Calculated properties

| Formula | Space group | Case | Method | Remark | Result | observed |
|---|---|---|---|---|---|---|
| 4-formula-unit SrTiO3 perovskite supercell with 1 Hf substituted for Ti | - | P1 phase, epitaxially strained in the (111) plane to match SrRuO3 | r²SCAN+rVV10 | not checked against measurements; for one orientation of the dopants | maximum atomic displacement of O relative to its ideal position 0.38 Å | - |
| initially bare cubic TaN(100), after adsorbing 2.6 Cl per nm² | - | 0.77 nm² cell | rev-vdW-DF2//r²SCAN+rVV10 | the starting surface has a lower form | φ 5.17 eV; ΔΦ relative to the unmodified surface 1.65 eV | - |
| a-SiO2 (4.1 OH/nm²) | - | reaction [C4H9O3P]H* + HfCl4 → [C4H9O3P]HfCl3* + HCl at a full inhibitor layer of butylphosphonic acid (bound by BuPO3H2 + OH* → PC4H10O3* + H2O; 3.4 per nm²), less one molecule per cell,, 1.45 nm² supercell, gas pressure 10 Pa | transition-state theory on optB88-vdW//r²SCAN+rVV10 | not checked against measurements; from a constrained structure, not a true saddle; one patch of a glass that a learned potential made; the constraint may raise the top; the products lie above the transition state; the separated products may be too high; the slab has a lower form; with estimated vibrations | log10 of the net rate per site in s⁻¹ at 150 °C, ignoring competing reactions 1.6; log10 of the net rate per site in s⁻¹ at 250 °C, ignoring competing reactions 3.9; log10 of the net rate per site in s⁻¹ at 350 °C, ignoring competing reactions 4.1 | - |
| dissociative ionization of gaseous Nb(SH)2 by electron impact to give Nb(SH) + SH⁺ + 2 e⁻ | - | - | ωB97M-V//ωB97X-D3(BJ) | not checked against measurements | reaction threshold energy from thermochemistry at 0 K 14.08 eV | - |
| C2H6/Mo(110), clean surface | - | 0.89 intact molecules per nm² | r²SCAN+rVV10 | - | shortest H_ads–Mo_surf bond distance 2.39 Å; largest Δd(C-H) on adsorption 0.017 Å; largest change in C-C bond length on adsorption -0.007 Å | - |
| metallic rhodium (111) | Fm-3m | - | r²SCAN+rVV10//rev-vdW-DF2 | not checked against measurements | vacuum work function 5.22 eV | work function = 5.4 eV (fcc, (111) face) |
| an isolated pair of neutral Cl and V atoms | - | lowest electronic state found, relative to the separate atoms | scalar-relativistic r²SCAN | not checked against measurements; r2SCAN's free V atom has a configuration that isn't the lowest in CCSD(T) | two-body interaction energy at 0.8 Å separation 182.6 eV; two-body interaction energy at 0.9 Å separation 110.6 eV; two-body interaction energy at 1 Å separation 69.49 eV; two-body interaction energy at 1.1 Å separation 45.68 eV; two-body interaction energy at 1.2 Å separation 29.28 eV; two-body interaction energy at 1.3 Å separation 18.06 eV | - |
| hydrogen interstitial defect in amorphous In-Ga-Zn oxide of metal composition In:Ga:Zn = 4:2:3 | - | - | HSE06 (relaxed in HSE06) | a learned potential made the glass; not checked against measurements; in r2SCAN it would probably ionise first at some sites | spread (1σ) over sites in the smallest single-hop diffusion barrier of H among the cations, charge state -1 0.44 eV | - |
| BH⁺ formation from gas-phase BHBr (e⁻ + BHBr → BH⁺ + Br + 2e⁻) | - | - | r²SCAN-D4//ωB97X-D3(BJ) | not checked against measurements | reaction threshold energy from thermochemistry at 0 K 13.57 eV | - |
| second transition state in the aqueous oxidation of the Si-Si bond of Si(SiH3)2(OH)-SiH3 (a cluster model of silicon) by H2O2 | - | 1 further explicit water, etchant at 1 mol/L, multistep oxidation; at this point: Si-O forms, Si-Si breaks, O-O breaks and 2 H transfers | B3LYP-D4/C-PCM | - | Si–Si(leaving group) distance 2.414 Å; magnitude of the unstable-mode frequency 312 cm⁻¹ | - |
| H adatom on Ru(0001) precovered with 3.9 N atoms per nm² | - | cell cross-section 1.02 nm^2 | rev-vdW-DF2 | the search may have missed a lower arrangement of the layer | Bader net charge Q_ads -0.22 e; adsorption-induced work function change -0.01 eV; harmonic ν_max of the adsorbate 1178 cm⁻¹ | - |
| Si(111) with one Cl bonded to every outermost Si atom | - | etch step (*Si)2SiCl2 + F2(g) → (*Si)SiCl2F + *SiF (F2 breaking the Si-Si back bond; once the site has reacted with 1 Cl2), 1.15 nm^2 surface supercell | transition-state theory on rev-vdW-DF2//r²SCAN+rVV10 | r2SCAN+rVV10 missed its lab check on barriers; a lower path may exist; a structure isn't fully relaxed; an adsorbed atom starts beneath the surface; includes the strain of a crowded layer | log10 of the pseudo-first-order rate constant in s⁻¹ per free site, from the gas at 1 Torr and 25 °C -1.8; log10 of the pseudo-first-order rate constant in s⁻¹ per free site, from the gas at 1 Torr and 250 °C 0.5; log10 of the pseudo-first-order rate constant in s⁻¹ per free site, from the gas at 1 Torr and 600 °C 1.9; log10 of the rate constant (s⁻¹) from the adsorbed state at 25 °C 5.7 | - |
| monoclinic HfO2 | P21/c | Cd on Hf's site, net spin 2 μB at charge +2 and 1 μB at charge +1 | r2SCAN | the same atoms are lower as another defect; one charge would lose its carrier to a band; depends on the cell's size; the host also self-traps holes; such barriers missed their lab check, and real ones can be far lower | classical barrier to hole trapping by the defect in charge state +1, from configuration-coordinate curves 0.22 eV; Marcus barrier for hole capture in charge state +1 0.22 eV | - |
| the aqueous conversion of [Zn(NO3)2(H2O)4] (octahedral, singlet, ligand bound by 2 O) to [Zn(NO3)2(H2O)2] (octahedral, singlet, ligand bound by 4 O) | - | balanced by liquid water; ligand, in any protonation state: nitrate | PBE0-D3(BJ)/SMD//B3LYP-D4 with no outer waters | not checked against measurements | Gibbs energy change under standard-state conditions at 25 °C -1.3 kJ/mol | - |
| reaction O2* → 2 O* on Ir(111) precovered with 1.2 (MeCp) per nm² | - | cell cross-section 1.61 nm^2 | RPBE//rev-vdW-DF2 | the clean surface's cell may differ in width | ΔEa,app (covered − clean), with gas-phase reference states -0.09 eV | - |
| ligand substitution [Co(H2O)6]²⁺ + H2NSO3⁻ ⇄ [Co(H2NSO3)(H2O)5]⁺ + H2O in aqueous medium | - | ligand, in any protonation state: sulfamate | r²SCAN-D4/SMD//B3LYP-D4 with no outer waters | the same calculation in ωB97M-V/SMD missed its lab check; the method's mean absolute error on like measurements is 8.8 log units | decadic logarithm of the complexation constant at 25 °C 3.5 | - |
| gas-phase ion-pair formation e⁻ + Al(iPr)Cl2 → Al(iPr)Cl⁺ + Cl⁻ + e⁻ | - | - | r²SCAN-D4//ωB97X-D3(BJ) | not checked against measurements | reaction threshold energy from thermochemistry at 0 K 8.29 eV | - |
| dissociation of CF3CH2OH⁺ into CF3⁺ and CH2OH in the gas phase | - | parent molecule: 2,2,2-trifluoroethanol | ωB97M-V//ωB97X-D3(BJ) | not checked against measurements | D(0 K) 2.08 eV | - |
| Al2O3/Si(001) interface | - | mean line of the regular Al atoms inside the amorphous Al2O3 in a stack | HSE06 ΔSCF | one small model of the interface | Al 2p binding energy relative to the Si valence band maximum, calibrated to one experimental peak 74.80 eV | - |
| breaking of the Si-O bond in a cluster model of SiO2, SiF3-OSiH3, on reaction with F⁻ in the aqueous phase | - | associative pathway, 3 additional explicit waters, etchant concentration 1 mol/L | ωB97M-V/SMD//B3LYP-D4 | this method missed its lab check; the change with temperature is unreliable; rough, as its top isn't a saddle | Δ‡G at 80 °C (greatest increase from the reactants or any preceding local minimum) 56.4 kJ/mol; log10 of the pseudo-first-order Eyring rate constant per bond in s⁻¹ at 80 °C and 1 mol/L etchant 4.5 | - |
| SiMe3(NMe2) adsorbed on hydroxylated α-Al2O3(0001), with 15.3 bridging OH per nm² | - | coverage 0.73 per nm², intact | ωB97M-V//r²SCAN+rVV10 | not checked against measurements | adsorption energy (negative if bound) -0.86 eV | - |
| 4H-carborundum | P6_3mc | N–vacancy defect pair (N_C–Vac_Si), 4H host, C-sublattice h site and Si-sublattice k site, 0 charge state, spin-3/2, near-Cs symmetry | DD-PBE0 on HSE06 geometries | a state with opposed spins is lower; not HSE06's ground state | total spin population on the C atoms 2.76 electrons; total spin population on the N atoms 0.05 electrons; total spin population on the Si atoms 0.19 electrons | - |
| LiF(100) | - | reaction Li(C2H5)* → Li vacancy + Li(C2H5)(g) at a top Li atom (originally bonded to 5 F), 1.18 nm² cell | ωB97M-V//r²SCAN+rVV10 | not checked against measurements | energy to desorb the etch product 3.06 eV | - |
| tantalum(IV) carbide | Fm-3m | Ag diffusion by exchange with a vacancy, replacing carbon, with a carbon-site vacancy as its partner | RPBE on r²SCAN geometries | not checked against measurements | vacancy–solute binding energy, positive for attraction 0.13 eV | - |